RuIr2Si2 [P-3m1] by PET-MAD-S 1.6 (machine-learned potential) -> G_VRH 94.74 GPa, Young's modulus E in the Hill approximation 247.4 GPa, C11 353.0 GPa, C12 136.9 GPa, C13 169.8 GPa, C33 260.2 GPa
Pb3S2Br2 [C2/m] by mBEEF -> hole effective mass (harmonic mean over directions) 0.433 m_0
CsRb2As [Fm-3m] by PBE0 -> calculated minimum vertical band gap 1.966 eV
ordered Cd1.5Zn0.5In [P4/mmm] by rMS-RPBEl -> average DOS within approximately ±0.2 eV of the Fermi level 0.368 states/eV per atom
NaPS2 [C2/c] by DFT-r2SCAN -> hole effective mass (harmonic mean over directions) 1.143 m_0
K2InH5 [P4/mmm] by DFT-HSE06 -> calculated Eg 2.15 eV
WAg2Cu [P4/mmm] by DFT-PBEsol (remark: doubtful) -> mean Fermi velocity ⟨vF⟩ 4.437 10⁵ m/s
1T-TiS2 by r2SCAN+D3(BJ) -> average volume per atom 19.1 Å³/atom [observed: volume 18.96 Å³/atom (diffraction)]
Hf3NbC2Si2 [P3m1] by PBEsol+SOC -> calculated Eg 0.00 eV
SiC [Imm2] by PET-OMat-S (machine-learned potential) -> average lattice thermal conductivity at 300 K 218.7 W/(m K), direction-averaged lattice contribution to the thermal conductivity at 300 K with every element isotopically pure 236.7 W/(m K) [observed: SiC (phase not stated): thermal conductivity 4.9 W/(cm K) (substrate)]
LuCuGe [P6_3mc] by PET-MAD-S 1.6 (machine-learned potential) -> B0 93 GPa
Li2GeS3 [Cc] by DFT-PBEsol -> D_calc 2.532 g/cc, mean nearest-neighbour (NN) spacing 2.258 Å, cell parameter a 6.538 Å, b-axis lattice constant 11.88 Å, c 6.376 Å, conventional unit cell angle β 104.5 deg
Ca2ZnGa [Fm-3m] by DFT-r2SCAN (remark: without LO-TO splitting) -> highest phonon wavenumber at q = 0 (without LO–TO splitting) 196 cm-1
MgZr4Cu [P4/mmm] by EAM (force field) (remark: without LO-TO splitting) -> highest phonon wavenumber at q = 0 (without LO–TO splitting) 286 cm-1
CdHfN2 [R-3m], biaxial ε∥ = -1.6%, (0001) plane by DFT (LDA) -> strain energy 9.621 meV/atom, half-trace of the in-plane stress tensor (compression negative) -7.756 GPa
GaAl2BN4 [I-42m] by PET-OMAD-S (machine-learned potential) -> ΔEf -1.10 eV/atom
YScAu [I4mm] by LAK -> average DOS within approximately ±0.2 eV of the Fermi level 1.330 states/eV per atom, mean Fermi velocity ⟨vF⟩ 2.523 10⁵ m/s
ordered Ta0.25Nb0.75Mo [Pmmm] by DFT-r2SCAN -> average volume per atom 16.7 Å³/atom
Ti2FeCoAl8 [I4/mmm], on the lattice of Mn2FeCoAl8 by WC -> average DOS within approximately ±0.4 eV of the Fermi level 0.488 states/eV per atom, spin polarization around the Fermi energy 10.33 %, largest local magnetic moment (spin contribution) 0.647 μ_B
BaLaGa2Ge2 [P-3m1] by SCAN+rVV10 -> average DOS within approximately ±0.2 eV of the Fermi level 0.436 states/eV per atom
PbGe7 [P-4m2] by HSE12 -> C33 113.0 GPa, C44 57.07 GPa, isotropic Poisson ratio (VRH) 0.208, longitudinal wave speed cL in a polycrystal 4.620 km s⁻¹, transverse sound velocity vt of the polycrystalline aggregate 2.805 km s⁻¹, Debye characteristic temperature from elastic data 316.7 K
Ti2WMoC4 [P2/m] by DFT-HSE06 -> average DOS within approximately ±0.2 eV of the Fermi level 0.241 states/eV per atom
chalcopyrite CuBSe2 [I-42d], -1.5% uniaxial strain along [001] by DFT-r2SCAN -> strain averaged over the two transverse directions 0.528 %
ordered Cs0.5Rb1.5KAs [P3m1], external pressure of 3 GPa by DFT-HSE06 -> calculated Eg 0.76 eV